Compound	Symmetry	System	Method	Average volume per atom [A^3/atom]	lab value
Ni2C	I4/mcm	-	DFT-PBEsol	8.4	-
osbornite (TiN)	-	+2% [111] uniaxial strain	GFN1-xTB (tight binding)	9.2	unstrained TiN (Fm-3m): volume 9.51 Å³/atom (diffraction)
InBPSb	R3m	-	PET-OMat-S (machine-learned potential)	22.3	-
CaNiCl₃	Pm-3m, #221	-	DFT-r2SCAN	20.3	-
cubic TaC	-	-	DFT-PBEsol	10.9	volume 11.04 Å³/atom (diffraction)
WSi₂C₃	I-4m2, #119	-	DFT (LDA)	11.1	-
Ag	Fm-3m	+0.75% biaxial strain in the (001) plane	SevenNet-l3i5 (machine-learned potential)	18.1	unstrained Ag (Fm-3m): volume 16.87 Å³/atom (diffraction)
BeHgS₂	R3m, #160	+2.4% [0001] uniaxial strain	PET-OMat-S (machine-learned potential)	20.2	-